r²SCAN run on PdPtTe₄ in P2₁/c, No. 14, (001) surface, 9.9 Å film finished: work function Φ = 4.55 eV
vdW-DF-C09 run on SnHfO₄ in Pnc2, No. 30, (010) surface, 4.9 Å film finished: calculated bandgap = 2.25 eV
SCAN run on ZnMgGeO₄ in Imma, No. 74, Au substitutional on Zn (Au_Zn), 1 in 4 (remark: doubtful: it includes the strain energy of another functional's geometry) finished: substitutional energy = 5.40 eV
HSE run on Sn₂SbCl in R3̄m, No. 166, (112̄0) surface, 9.0 Å film (remark: doubtful: the step to a band edge, which was taken from another method's bands, may not hold here) finished: calculated bandgap = 0.48 eV
DFT-LDA run on Mo₂WS₆ in Cm, No. 8, nanosheet, 1 layer finished: valence band maximum below the vacuum level = 6.13 eV
DFT-LDA run on ordered BeZn₀.₅Cd₀.₅O₂ in Pm, No. 6 (remark: doubtful) finished: harmonic mean of the directional hole effective masses = 1.002 m0
DFT-LDA run on ordered In₀.₅Al₀.₅N in P3m1, No. 156 (remark: doubtful) finished: mean clamped-ion dielectric constant = 6.103, static refractive index n(0) averaged over directions = 2.470
DFT-LDA run on ordered TiSi₀.₅Ge₀.₅ in C2/m, No. 12, Ga substitutional on Si (Ga_Si), 1 in 7 (remark: doubtful: it includes the strain energy of another functional's geometry) finished: substitutional energy = 0.09 eV
MACE-MPA-0 (machine-learned potential) run on ordered NiGe₀.₅Si₀.₅ in P2₁, No. 4, (100) surface, 13.8 Å film finished: surface energy γ = 0.72 J/m2
PBE+rVV10L run on LaYO3 in P-3m1, (11-20) surface, 7.5 Å film (remark: doubtful: it includes the strain energy of another functional's geometry) finished: surface energy γ = 1.20 J/m2
GGA-PBE run on Cu2NF in P-4m2, C substituting for N, 1 in 8 (remark: doubtful: it includes the strain energy of another functional's geometry) finished: substitutional energy = 1.39 eV
DFT-LDA run on wurtzite InSb in P63mc, (11-20) surface, 4.7 Å film finished: calculated bandgap = 1.42 eV; vs lab value: bulk InSb (F-43m): band gap 0.17 eV (298 K)
GGA-PBEsol run on AlInZn₃O₆ in R3m, No. 160, Tl substitutional on Zn (Tl_Zn) (site 1 of 3), 1 in 12 finished: calculated width of the largest electronic gap close to EF = 0.783 eV, calculated E_LUMO − E_HOMO = 0.000 eV
PW91 run on 1T-FeCl₂, nanosheet, 1 layer finished: net magnetization = 1.33 μB/atom
GGA-PBEsol run on ordered In₁.₅Al₀.₅O₃ in R3, No. 146 (remark: doubtful) finished: harmonic mean of the directional hole effective masses = 2.633 m0
optB88-vdW run on rutile MoO2 in P42/mnm, (100) surface, 9.3 Å film (remark: doubtful: the run may have ended in a false, metastable or unconverged electronic or spin state) finished: net magnetization = 0.36 μB/atom
rev-vdW-DF2 run on tetragonal FeTe in P4/nmm, sheet, 1 layer (remark: doubtful: the average over energy may be far from the value at the Fermi level itself, and can even change the other way) finished: N(E) within ~0.2 eV of EF = 0.606 states/eV per atom
GGA-PBE run on CrO2, (100) film, about 9 Å thick finished: N(E) within ~0.2 eV of EF = 0.367 states/eV per atom, spin polarisation near the Fermi level = 99.99 %, maximum local spin moment = 2.225 μB
DFT-LDA run on LiBSe₂ in P3m1, No. 156, (112̄0) surface, 7.0 Å film finished: calculated minimum direct band gap = 1.409 eV
HSE run on InSb₂Se₄Br, nanosheet finished: electron affinity (EA) = 4.24 eV
GGA-PBE run on NiPdGeSi in Pmn2₁, No. 31, (100) surface, 6.8 Å film finished: work function Φ = 4.48 eV
HSE06@PBE run on alpha-GeSe in Pnma, No. 62, nanosheet, 1 layer finished: valence band maximum below the vacuum level = 4.73 eV; vs lab value: GeSe (orthorhombic (GeS-type, Pnma)): ionisation energy 5.47 eV (photoemission)
PBE+D3(BJ) run on CuSnO₂ in P4mm, No. 99, nanosheet, 4 layers (remark: doubtful) finished: N(E) within ~0.2 eV of EF = 0.386 states/eV per atom
DFT-LDA run on ordered Ga₀.₇₅Al₀.₂₅P in Amm2, No. 38 (remark: doubtful) finished: average electron effective mass = 0.38 m0
HSE06+D3(BJ)-ATM run on W₃Te₅Se, nanosheet finished: calculated bandgap = 1.76 eV
r2SCAN+rVV10 run on C in R3̄m, No. 166 finished: mean atomic volume = 9.0 Å³/atom; vs lab value: C (Fd-3m): volume 5.67 Å³/atom (293 K, diffraction)
GGA-PBEsol run on ordered TaAs₀.₅P₀.₅ in Imm2, No. 44 finished: N(E) within ~0.2 eV of EF = 0.135 states/eV per atom, Voigt–Reuss–Hill shear modulus = 113.5 GPa, Young's modulus (Voigt–Reuss–Hill average) = 287.4 GPa
PET-OMat-S (machine-learned potential) run on ordered Mg₀.₅Cd₀.₅Te₀.₇₅Se₀.₂₅ in C2, No. 5 finished: Voigt–Reuss–Hill shear modulus = 13.01 GPa, Young's modulus (Voigt–Reuss–Hill average) = 34.89 GPa, maximum phonon frequency at Γ (simulation cell) = 262.5 cm^-1, formation energy referenced to the I4̄2d phases of MgCdTe₂ and MgCdSe₂ = 6.842 meV/atom, ν_VRH = 0.341, isotropic aggregate VP = 3.437 km/s
GGA-PBEsol run on CdZnTe2 in I-42d, (110) surface, 4.4 Å film finished: calculated bandgap = 2.18 eV
GGA-PBE run on ordered Ge₀.₇₅Si₀.₂₅ in Cm, No. 8, neutral missing Si atom (v_Si) (site 3 of 3), 36-atom cell finished: mean outward displacement of first-shell atoms from the defect site = -0.198 angstrom, largest displacement of a host atom = 0.295 angstrom
r²SCAN run on Hf3NbN4 in C2/m finished: N(E) within ~0.4 eV of EF = 0.314 states/eV per atom
SevenNet-l3i5+D3(BJ) (machine-learned potential) run on BiLi₉Sb₂ in Immm, No. 71 finished: mean atomic volume = 16.8 Å³/atom